First-principles data

We ran DFT (LDA) on the (110) face of zinc-blende CdO (3.5 Å film) and found that its calculated lowest direct band-gap energy E_dir is 0.941 eV. In experiments on CdO (Fm-3m), the smallest direct gap is 2.26 eV (polycrystal, optical, degenerate n-type, annealed at 900 C, Burstein shifted, photocurrent spectroscopy). We ran HSE06@PBE on the (100) face of SeTe₅ (space group C2, No. 5) (17.5 Å film) and found that its calculated lowest direct band-gap energy E_dir is 1.008 eV. We ran DFT-r2SCAN on the (111) face of L12 MnPt₃ (space group Pm3̄m, No. 221) (20.1 Å film) and found that its magnetization M is 1.16 μB per atom. We ran PW91 on the (10-10) surface of HfSi (space group P63/mmc) (12.8 Å film) (remark: doubtful) and found that its DOS within ~0.2 eV of EF is 0.274 states/eV per atom. When the (110) face of BeCoGeNi (space group F4̄3m, No. 216) (7.7 Å film) is calculated with DFT-PBEsol, the average nearest-neighbor distance is 2.297 Å, the film thickness (nucleus to nucleus) is 6.284 Å and the shortest nearest-neighbor distance is 2.221 Å. When ordered HgTe₀.₅S₀.₅ (space group P4̄m2, No. 115) is calculated with DFT-r2SCAN, the GH is 8.30 GPa, the Young's modulus (Voigt–Reuss–Hill average) is 23.53 GPa, the alloy formation enthalpy from the F4̄3m parent compounds HgTe and HgS is 32.18 meV per atom, the Poisson's ratio (Voigt–Reuss–Hill average) is 0.418, the longitudinal sound velocity vl (polycrystalline) is 2.776 km s⁻¹ and the vt (polycrystal) is 1.044 km s⁻¹. We ran rev-vdW-DF2 on S₂SnZn (space group R3m, No. 160) and found that its hole conductivity effective mass (directional harmonic mean) is 0.552 mₑ. We ran DFT-r2SCAN on As substituting for C (site 8 of 8) in TiSiC2 (space group Cm) (1 in 24) and found that its length of lattice vector a is 5.559 Å, its unit-cell edge length b is 3.209 Å, its lattice parameter c is 21.58 Å, its average distance from the dopant site to its 4 nearest neighbors is 2.397 Å and its lattice volume change on a per-atom basis is 2.489 %. We ran DFT-PBE on the (010) surface of CrAlB3 (space group Cm) (8.8 Å film) (remark: doubtful) and found that its DOS within ~0.2 eV of EF is 0.403 states/eV per atom. When tetragonal Na₃PS₄ is calculated with r2SCAN+D3(BJ), the hole conductivity effective mass (directional harmonic mean) is 1.050 mₑ. We ran optB88-vdW on Co3NiAl4 (space group Im-3m) and found that its DOS within ~0.4 eV of EF is 0.531 states/eV per atom, its degree of spin polarisation around EF is 15.42 % and its maximum spin magnetic moment on a single atom is 0.292 Bohr magnetons. When Si_P (next to 4 Al) in ordered Ga₀.₂Al₀.₈P (space group I4̄, No. 82) (1 in 15) is calculated with DFT-PBEsol, the substitution energy is 2.69 eV. We ran DFT (LDA) on the (100) face of rutile GeO₂ (space group P4₂/mnm, No. 136) (6.6 Å film) and found that its ionization energy is 8.76 eV. When a freestanding sheet of AsGeSe is calculated with DFT-PBE, the ionization energy is 5.64 eV. We ran DFT-PBE on the (100) face of Ge₂NiPd (space group Pmn2₁, No. 31) (5.3 Å film) and found that its vacuum work function is 4.34 eV. We ran HSE06@PBE on Si_C[0] (site 1 of 2) in CSi (space group P6̄m2, No. 187) (36-atom cell) and found that its calculated max. energy gap near EF is 1.562 eV and its calculated highest occupied to lowest unoccupied eigenvalue gap is 1.562 eV. When undoped CSi (4H polytype, P63mc) is measured, the band gap is 3.26 eV. When Liᵢ[0] in Cd₂HgS₂Se (space group Cm, No. 8) (36-atom cell) is calculated with PBEsol+D3(BJ), the calculated max. energy gap near EF is 0.462 eV and the calculated highest occupied to lowest unoccupied eigenvalue gap is 0.000 eV. We ran MACE-MPA-0 (machine-learned potential) on LaO₃Sc (space group P2₁/m, No. 11) and found that its GH is 43.85 GPa, its Young's modulus (Voigt–Reuss–Hill average) is 114.2 GPa, its highest zone-center phonon frequency of the computed cell is 580.6 cm⁻¹, its Poisson's ratio (Voigt–Reuss–Hill average) is 0.302, its longitudinal sound velocity vl (polycrystalline) is 5.713 km s⁻¹ and its vt (polycrystal) is 3.044 km s⁻¹. When AuPd₃ (space group Fm3̄m, No. 225) is calculated with DFT-PBE (remark: doubtful: the cell and its end members may not have kept one structure), the ΔE_mix vs. Im3̄m Au and Im3̄m Pd is -39.73 meV per atom. We ran DFT-r2SCAN on fluorite-type Cl₂Sr and found that its length of lattice vector a is 6.993 Å. When it is measured, a = 6.977 Å (fluorite type). We ran LAK on the (112̄0) face of Al₂NP (space group P3m1, No. 156) (6.9 Å film) and found that its calculated lowest direct band-gap energy E_dir is 2.190 eV. When Pb₃S₃Se₂Sn₃Te (space group Cm, No. 8) is calculated with SevenNet-0 (machine-learned potential), the mean atomic volume is 28.5 Å3/atom. We ran DFT-PBE on Fe_Se[0] in marcasite-type FeSe₂ (space group Pnnm, No. 58) (24-atom cell) (remark: doubtful) and found that its total spin magnetic moment of the cell is 2 Bohr magnetons. When a sheet of Bi4SeTe5 (space group P2/m) (2 layers) is calculated with PBE+D3, the electron affinity χ is 4.42 eV. When C_N (next to 3 Al and 3 Sc) in Al₂N₅Sc₂Y (space group R3̄m, No. 166) (20% C) is calculated with DFT-PBEsol, the length of lattice vector a is 3.136 Å, the lattice parameter c is 38.49 Å, the average distance from the dopant site to its 6 nearest neighbors is 2.243 Å and the lattice volume change on a per-atom basis is 2.677 %. When In2Ga3AlN6 (space group P3m1) is calculated with DFT-PBE, the length of lattice vector a is 3.319 Å and the lattice parameter c is 16.31 Å. We ran PBE+D3(BJ) on Nb_W[0] (site 1 of 2) in ordered Ta₀.₅Nb₀.₅WSe₄ (space group Pmm2, No. 25) (24-atom cell, from the pure elements) and found that its defect formation energy is -0.91 eV. We ran DFT-PBEsol on the (100) face of layered perovskite KLaO₄Ti (9.5 Å film) and found that its γ_surf is 0.87 J/m^2. When I_Te in Te₂Zr (space group P3̄m1, No. 164) (under -0.75% of biaxial strain in the (0001) plane, 1 in 18) is calculated with DFT (LDA) (remark: doubtful: it includes the strain energy of another functional's geometry), the substitution energy is -0.93 eV. We ran WC on Cu_Pd in Pb₂Pd (space group I4/mcm, No. 140) (1 in 8) and found that its DOS within ~0.4 eV of EF is 0.459 states/eV per atom. We ran DFT-PBE on the (101̄1) face of B₆P (space group R3̄m, No. 166) (9.5 Å film) and found that its γ_surf is 3.24 J/m^2. We ran DFT-PBE on the (010) face of Mg₂O₃Zn (space group Immm, No. 71) (4.3 Å film) and found that its ionization energy is 5.08 eV.